{"formula": "HAlTeO5", "sg": "C2/c, monoclinic", "xc": "MACE-MPA-0 (machine-learned potential)", "lowest optical phonon frequency at Γ (imaginary shown as negative) [cm^-1]": 76.20}
{"formula": "Mg2STe", "sg": "P-4m2", "xc": "PBEsol", "total-energy difference E − E(ordered I-42d) [meV per atom]": 24.48}
{"formula": "In4AuAgLa2", "sg": "Amm2, orthorhombic", "xc": "LDA", "average DOS within approximately ±0.2 eV of the Fermi level [states/eV per atom]": 0.478}
{"formula": "GaBaGeF", "sg": "P4/nmm, tetragonal", "xc": "SG4", "remark": "doubtful", "average DOS within approximately ±0.2 eV of the Fermi level [states/eV per atom]": 0.104}
{"formula": "GaMn2Nb", "sg": "Fm-3m, cubic", "xc": "AM05", "net magnetization [μB/atom]": 0.50}
{"formula": "C6H11AuCl2S3", "sg": "P212121, orthorhombic", "case": "+2% [001] uniaxial strain", "xc": "rVV10", "average volume per atom [Å3/atom]": 12.3, "measured": "unstrained C6H11AuCl2S3 (P212121): volume = 12.50 Å³/atom (173 K, diffraction)"}
{"formula": "W6Zr7O30", "sg": "P3, trigonal", "case": "keeping the Ti7W6O30 lattice", "xc": "PBEsol", "lowest optical phonon frequency at Γ (imaginary shown as negative) [cm^-1]": 44.57}
{"formula": "YLa7O12", "sg": "Pm, monoclinic", "case": "-1.6% (001) biaxial strain", "xc": "HSE06", "average volume per atom [Å3/atom]": 15.1}
{"formula": "TiCu2BaS4", "sg": "I222, orthorhombic", "case": "at 4.5 gigapascals", "xc": "AM05", "electron effective mass [m_0]": 0.49}
{"formula": "Ga4NP2As", "sg": "P3m1, trigonal", "case": "P3m1 site ordering, fraction of unlike pairs = 30%", "xc": "PBEsol", "energy measured from that of the P3m1 ordering with an unlike-pair fraction of 20% [meV per atom]": -0.363}
{"formula": "AgGdSe2", "sg": "I41md, tetragonal", "xc": "MACE-MPA-0 (machine-learned potential)", "average volume per atom [Å3/atom]": 25.5}
{"formula": "Ga2TeSe", "sg": "P-6m2", "xc": "PET-OMat-S+D3(BJ) (machine-learned potential)", "arithmetic mean of the Voigt and Reuss shear moduli [GPa]": 16.93, "E_VRH [GPa]": 42.56, "elastic stiffness constant C11 [GPa]": 77.96, "elastic stiffness constant C12 [GPa]": 22.48, "elastic stiffness constant C13 [GPa]": 11.34, "elastic stiffness constant C33 [GPa]": 37.10}
{"formula": "Pt2Pu2Ge", "sg": "P4/mbm, tetragonal", "xc": "r2SCAN", "remark": "not the ground state", "E_f [eV per atom]": -0.91}
{"formula": "Sc3AsS3", "sg": "Cm", "xc": "HSE06", "calculated density [g/cm^3]": 2.480, "average nearest-neighbor distance [Å]": 2.429, "cell length a [Å]": 13.76, "unit-cell edge length b [Å]": 4.158, "c-axis lattice parameter [Å]": 7.248, "∠(a, c) of the conventional cell [degrees]": 98.89}
{"formula": "Ag2Ir5", "sg": "I4/mmm", "xc": "PBEsol", "average volume per atom [Å3/atom]": 14.7}
{"formula": "WHfMn2O8", "sg": "Cmmm, orthorhombic", "xc": "MACE-MPA-0 (machine-learned potential)", "arithmetic mean of the Voigt and Reuss shear moduli [GPa]": 73.65, "E_VRH [GPa]": 192.3, "polycrystalline Poisson's ratio ν (Hill average)": 0.306, "polycrystalline longitudinal elastic wave velocity vl [km s⁻¹]": 6.166, "polycrystalline transverse sound velocity [km s⁻¹]": 3.263, "Debye temperature derived from elastic moduli [K]": 474.2}